Calculated properties

high quartz (silica), (0001) in-plane biaxial strain of -1.6%
functional: PET-OMAD-S (machine-learned potential)
volume: 14 Å^3/atom
lab value: unstrained SiO2 (P6222): volume 13.23 Å³/atom (diffraction)

Na2ZnSnO4 in P-1
functional: DFT-LDA
volume: 11 Å^3/atom

Ba2LaTaO6 in R-3, #148
functional: r2SCAN meta-GGA
volume: 16 Å^3/atom

NaLi2F3 in Immm, #71, at p = 4.5 GPa
functional: PW91
volume: 9 Å^3/atom

silicon in I4/mmm, #139, starting from the Immm structure
functional: r2SCAN meta-GGA
volume: 14 Å^3/atom
lab value: Si (Fd-3m): volume 20.02 Å³/atom (298 K, diffraction)

erlichmanite (osmium disulfide)
functional: DFT (PBEsol)
volume: 15 Å^3/atom
lab value: volume 14.79 Å³/atom (diffraction)

WTi3Te8 in Imm2
functional: rev-vdW-DF2
volume: 27 Å^3/atom

NiBrI in R3m, #160, (0001) in-plane biaxial strain of -1.5%
functional: PBE+D3(BJ)
volume: 25 Å^3/atom

MnRuCo2Pt2Ni2 in P4/mmm, #123
functional: MACE-MPA-0 (machine-learned potential)
volume: 13 Å^3/atom

HfZrWC in P-6m2, -3% uniaxial strain along [0001]
functional: DFT (PBE)
volume: 16 Å^3/atom

Ag3IBr2 in P-3m1, #164
functional: MACE-MPA-0 (machine-learned potential)
volume: 26 Å^3/atom

Ta3Ga2 in P4/mbm, +2% biaxial strain in the (110) plane
functional: PET-OMat-S (machine-learned potential)
volume: 17 Å^3/atom

Hf5Zr5Pt6 in Amm2, #38, (001) in-plane biaxial strain of +1.5%
functional: DFT (PBEsol)
volume: 19 Å^3/atom

Zn2SeTe in R3m, +1.2% biaxial strain in the (0001) plane
functional: PET-MAD-S 1.6 (machine-learned potential)
volume: 26 Å^3/atom

Co5CuSn2 in Pmm2
functional: DFT (PBE)
volume: 13 Å^3/atom

CdZn3Se2Te2 in Pm, #6
functional: DFT (PBEsol)
volume: 26 Å^3/atom

VNbCO in R3m, #160
functional: PET-OMAD-S (machine-learned potential)
volume: 10 Å^3/atom

β-tantalum in P42/mnm, #136, (001) in-plane biaxial strain of +1%
functional: EAM (force field)
volume: 18 Å^3/atom
lab value: unstrained Ta (P-421m): volume 18.44 Å³/atom (295 K, diffraction)

In2SbAs in P-4m2, #115
functional: DFT (PBE)
volume: 33 Å^3/atom

CdSn2GeO4 in Cm
functional: rev-vdW-DF2
volume: 16 Å^3/atom

ZrTiSi2 in Pmmm, #47, at p = 4 GPa
functional: DFT (PBEsol)
volume: 15 Å^3/atom

TiMoN2 in P63/mmc, #194, at p = 4 GPa
functional: SevenNet-l3i5 (machine-learned potential)
volume: 10 Å^3/atom

MgCo16Al12 in I-43m, #217
functional: DFT (PBE)
volume: 12 Å^3/atom

HfSi3O8 in P-4, #81
functional: MACE-MPA-0 (machine-learned potential)
volume: 18 Å^3/atom